Computed values

DFT-PBEsol predicts that PtGe6S2Se5 (space group No. 12) (pressure: 0.5 GPa) has a calculated band gap of 0.00 eV. DFT-HSE06 predicts that La4PSe3 (space group No. 139) (+2.25% (001) biaxial strain) has a calculated band gap of 0.00 eV. DFT-HSE06 predicts that SnBe2GePAs3 (space group No. 1) (pressure: 1 GPa) has a calculated band gap of 1.33 eV. DFT-r2SCAN gives ordered RhIn0.25Al0.75 (space group No. 123) (-2% (001) biaxial strain) a calculated band gap of 0.00 eV. M11 gives InAlPAs (space group P3m1) (+1.5% uniaxial strain along [1-100]) a calculated band gap of 5.62 eV. DFT-r2SCAN predicts that L12 Co3V has a calculated band gap of 0.00 eV. TM gives TaSi3C4 (space group No. 38) a calculated band gap of 0.00 eV. PBEsol+DMFT gives Fe3Al (space group Fm-3m) (+2% biaxial strain in the (111) plane) a calculated band gap of 0.00 eV. When unstrained Fe3Al (Fm-3m) is measured, the band gap is 0 eV (metallic, no gap). DFT-HSE06 gives HfNi2Si2 (space group I4/mmm) (+1% uniaxial strain along [110], other dimensions held) a calculated band gap of 0.00 eV. DFT (LDA) predicts that Ba3N (space group No. 67) has a calculated band gap of 0.00 eV. Experimentally, Ba3N (P63/mcm) has a band gap of 0 eV (metallic, no gap). DFT-PBEsol predicts that IrV5 (space group No. 65) (-1.5% (100) biaxial strain) has a calculated band gap of 0.00 eV. DFT-PBEsol predicts that Al3BNP3 (space group No. 8) (-1% (010) biaxial strain) has a calculated band gap of 0.21 eV. DFT-HSE06 predicts that AlSn5Co6 (space group No. 65) (+2.4% (010) biaxial strain) has a calculated band gap of 0.00 eV. DFT-HSE06 predicts that GaFeLa2C (space group No. 123) (in the unit cell of Sc2FeGaC) has a calculated band gap of 0.00 eV. DD-r2SCANH+SOC predicts that ordered Cd0.5Hg0.5S (space group No. 33) (+0.75% (001) biaxial strain) has a calculated band gap of 1.52 eV. DFT-HSE06 gives ZrPb2O2Se2 (space group No. 139) (ε = +3% along [110], all other strain components zero) a calculated band gap of 1.82 eV.